compound  space group  system  measured  functional  remark  result
Al2PSb  Pmc21  -  -  GGA-PBEsol  -  minimum optical phonon frequency ω_min at the Γ point (imaginary modes negative) 50.59 cm⁻¹; lattice thermal conductivity at 300 K, averaged over x, y and z 24.56 W/(m·K); average lattice thermal conductivity of the isotopically pure crystal at 300 K 24.87 W/(m·K)
orthorhombic AlHI  #71  -  -  r²SCAN  doubtful: it relaxed to a cell whose proportions differ from the given one's by over 8%  minimum optical phonon frequency ω_min at the Γ point (imaginary modes negative) -53.12 cm⁻¹; ε∞ (isotropic average) 6.219; long-wavelength index of refraction (isotropic average) 2.494
orthorhombic SrSnSeTe  #25  -  -  GGA-PBEsol  -  minimum optical phonon frequency ω_min at the Γ point (imaginary modes negative) 41.74 cm⁻¹
InGaAsBi  P3m1  -  -  r²SCAN  -  minimum optical phonon frequency ω_min at the Γ point (imaginary modes negative) 33.83 cm⁻¹
hexagonal ordered Si0.5Ge0.5  #187  -  -  GGA-PBEsol  -  minimum optical phonon frequency ω_min at the Γ point (imaginary modes negative) 60.45 cm⁻¹
TaRh2  Cmmm  +0.8% biaxial strain in the (001) plane  -  PET-OMAD-S (machine-learned potential)  -  minimum optical phonon frequency ω_min at the Γ point (imaginary modes negative) 87.96 cm⁻¹
rhombohedral Ga3AlP2Sb2  #160  +2.4% uniaxial strain along [11-20], other dimensions held  -  r²SCAN  -  minimum optical phonon frequency ω_min at the Γ point (imaginary modes negative) 43.86 cm⁻¹
monoclinic In3GaP3Sb  #8  -  -  MACE-MPA-0 (machine-learned potential)  -  minimum optical phonon frequency ω_min at the Γ point (imaginary modes negative) 45.71 cm⁻¹
ferroelectric LiNbO3  R3c  +1.2% shear strain between [0001] and [1-100]  unstrained LiNbO3 (R3c): electronic permittivity = 4.5 (single crystal, at 1060 nm, square of refractive index at 1.06 um), refractive index = 2.2 (at 1550 nm)  r²SCAN  -  minimum optical phonon frequency ω_min at the Γ point (imaginary modes negative) 155.0 cm⁻¹; ε∞ (isotropic average) 4.898; long-wavelength index of refraction (isotropic average) 2.213
Mg2Ge2PBi3  C2  +2.25% shear strain between [001] and [010]  -  r²SCAN  -  minimum optical phonon frequency ω_min at the Γ point (imaginary modes negative) 29.84 cm⁻¹
orthorhombic Al2SSe2  #44  -  -  GGA-PBEsol  -  minimum optical phonon frequency ω_min at the Γ point (imaginary modes negative) 84.84 cm⁻¹; ε∞ (isotropic average) 5.795; lattice thermal conductivity at 300 K, averaged over x, y and z 9.545 W/(m·K); average lattice thermal conductivity of the isotopically pure crystal at 300 K 9.884 W/(m·K); long-wavelength index of refraction (isotropic average) 2.407
rhombohedral Mg3CdTeS3  #160  -  -  GGA-PBEsol  -  minimum optical phonon frequency ω_min at the Γ point (imaginary modes negative) 59.92 cm⁻¹; ε∞ (isotropic average) 5.114; long-wavelength index of refraction (isotropic average) 2.261; ne − no 0.028
rhombohedral LaZnPO  #166  -  -  MACE-MPA-0 (machine-learned potential)  -  minimum optical phonon frequency ω_min at the Γ point (imaginary modes negative) 71.42 cm⁻¹
rhombohedral ordered Cd0.25Hg0.75Te  #160  at 0.5 GPa  -  Stillinger-Weber (force field)  -  minimum optical phonon frequency ω_min at the Γ point (imaginary modes negative) 27.25 cm⁻¹
3R-WS2  R3m  -  WS2 (P63/mmc): thermal conductivity = 53 W/(m K) (bilayer), thermal conductivity = 124 W/(m K) (in the basal plane, 295 K)  r2SCAN+D3(BJ)  -  minimum optical phonon frequency ω_min at the Γ point (imaginary modes negative) 299.8 cm⁻¹; lattice thermal conductivity at 300 K, averaged over x, y and z 131.7 W/(m·K); κ_lat ⊥ c at 300 K 195.8 W/(m·K); average lattice thermal conductivity of the isotopically pure crystal at 300 K 181.8 W/(m·K)
CdSO4  Cmcm  -  -  GGA-PBEsol  -  minimum optical phonon frequency ω_min at the Γ point (imaginary modes negative) 41.10 cm⁻¹
Cd4ZnS5  R3m  -  -  r²SCAN  -  minimum optical phonon frequency ω_min at the Γ point (imaginary modes negative) 29.54 cm⁻¹; ε∞ (isotropic average) 5.508; long-wavelength index of refraction (isotropic average) 2.347
orthorhombic Nb2AuB2  #65  -  -  PET-OMAD-S (machine-learned potential)  -  minimum optical phonon frequency ω_min at the Γ point (imaginary modes negative) 92.79 cm⁻¹
tetragonal ordered In0.8Al0.2N  #119  -  -  PET-OMat-S (machine-learned potential)  -  minimum optical phonon frequency ω_min at the Γ point (imaginary modes negative) 81.80 cm⁻¹; lattice thermal conductivity at 300 K, averaged over x, y and z 52.91 W/(m·K); κ_lat ⊥ c at 300 K 61.98 W/(m·K); average lattice thermal conductivity of the isotopically pure crystal at 300 K 53.30 W/(m·K)
trigonal Cs2LiAlF6  #164  -  -  GGA-PBEsol  -  minimum optical phonon frequency ω_min at the Γ point (imaginary modes negative) 43.59 cm⁻¹; ε∞ (isotropic average) 2.217; long-wavelength index of refraction (isotropic average) 1.489; ne − no -0.017
orthorhombic HfPd5  #65  -  -  HSE06  -  minimum optical phonon frequency ω_min at the Γ point (imaginary modes negative) 105.2 cm⁻¹
cubic In2MnZnF6  #225  -  -  LDA+U  -  minimum optical phonon frequency ω_min at the Γ point (imaginary modes negative) -39.11 cm⁻¹
Ba2ScBiO6  R-3  +2% biaxial strain in the (0001) plane  -  GGA-PBEsol  -  minimum optical phonon frequency ω_min at the Γ point (imaginary modes negative) 58.16 cm⁻¹
trigonal CsCdBiCl6  #149  -  -  PET-OMAD-S (machine-learned potential)  -  minimum optical phonon frequency ω_min at the Γ point (imaginary modes negative) 28.41 cm⁻¹